First-principles data

Crystal; Symmetry; Case; Theory; Remark; Result; experiment
CaGa2O4; P2_1/m, #11; on the lattice of CaAl2O4; hybrid DFT (HSE06); -; computed Eg^dir 5.929 eV; -
Fr2CsK3I6; C2/m, #12; -; rev-vdW-DF2; -; computed Eg^dir 3.482 eV; -
LiNaAl2S4; I-4; -; DFT (r2SCAN); -; computed Eg^dir 4.288 eV; -
zincblende InP; F-43m, #216; -1.5% biaxial strain in the (110) plane; r2SCAN+D3(BJ); -; computed Eg^dir 1.044 eV; unstrained InP (zincblende, F-43m): band gap 1.42 eV (0 K)
HgPbF6; R-3, #148; on the lattice of HgSnF6; DD-r2SCANH; -; computed Eg^dir 4.980 eV; -
CdZn2S2Se; C222, #21; +1% biaxial strain in the (001) plane; DFT-PBEsol; -; computed Eg^dir 0.883 eV; -
Cd4HgS4Te; Imm2, #44; -2% biaxial strain in the (001) plane; hybrid DFT (HSE06); -; "computed Eg^dir 0.996 eV; strain energy 3.487 meV atom⁻¹; average in-plane stress (tensile positive) -1.032 GPa"; -
ZrTiSnS6; P3m1; -1% uniaxial strain along [11-20]; HSE06+D3(BJ); -; "computed Eg^dir 1.198 eV; strain energy 0.945 meV atom⁻¹; σ_uniaxial (tensile > 0) -1.491 GPa"; -
LiCaBN2; I-4m2; -; PBE0; -; computed Eg^dir 4.605 eV; -
Rb2NaLiZn2O4; Cm, #8; -; PBE0-1/3+SOC; -; computed Eg^dir 4.810 eV; -
Tl3VSe4; I-43m, #217; +4.5% biaxial strain in the (111) plane, other dimensions held; HISS; -; computed Eg^dir 2.633 eV; -
AlGaSnI6; R3; +0.5% uniaxial strain along [1-100]; r2SCAN50; -; computed Eg^dir 5.052 eV; -
CsAcTeSe; R3m, #160; -; rev-vdW-DF2; -; computed Eg^dir 2.158 eV; -
zinc-blende BeSe; F-43m; +4.5% shear strain between [001] and [110]; r2SCAN+rVV10; -; computed Eg^dir 4.612 eV; unstrained BeSe (zincblende, F-43m): smallest direct gap 5.5 eV (direct gap at zone centre)
B20 RuGe; -; -1% uniaxial strain along [111]; evGW@r2SCAN; doubtful; computed Eg^dir 0.451 eV; unstrained RuGe (B20 cubic, P213): band gap 0.15 eV (ceramic, electrical resistivity)
MgZnO2; P4/mmm, #123; +1.5% uniaxial strain along [110]; hybrid DFT (HSE06); -; computed Eg^dir 4.442 eV; MgZnO2 (alloy, P63mc): band gap 4.5 eV (film)
Li2HgSnTe4; I-42m, #121; -; hybrid DFT (HSE06); -; computed Eg^dir 1.243 eV; -
tetragonal CHN; -; at 6 GPa; GLLB-SC; -; computed Eg^dir 8.587 eV; -
wurtzite AlN; P6_3mc, #186; -2.4% biaxial strain in the (10-10) plane; PBEsol+D3(BJ); -; computed Eg^dir 4.325 eV; unstrained AlN (adamantine, P63mc): band gap 6.2 eV (300 K)
RbMgInF4; I4mm, #107; -; DFT (r2SCAN); -; computed Eg^dir 3.557 eV; -
Ba4Pb2BiAsSb2; Pm; -; DFT-PBEsol; doubtful: the gap is so narrow that the bands may be crossed or inverted; computed Eg^dir 0.219 eV; -
AlBN2; Pmc2_1, #26; -3.6% biaxial strain in the (100) plane, other dimensions held; hybrid DFT (HSE06); -; computed Eg^dir 6.212 eV; -
InGa5Sb6; R3; +2% biaxial strain in the (0001) plane, other dimensions held; hybrid DFT (HSE06); -; "computed Eg^dir 0.286 eV; strain energy 9.152 meV atom⁻¹; average in-plane stress (tensile positive) 2.752 GPa"; -
BaCaCdP2; Cmc21; -; DFT (r2SCAN); -; computed Eg^dir 1.391 eV; -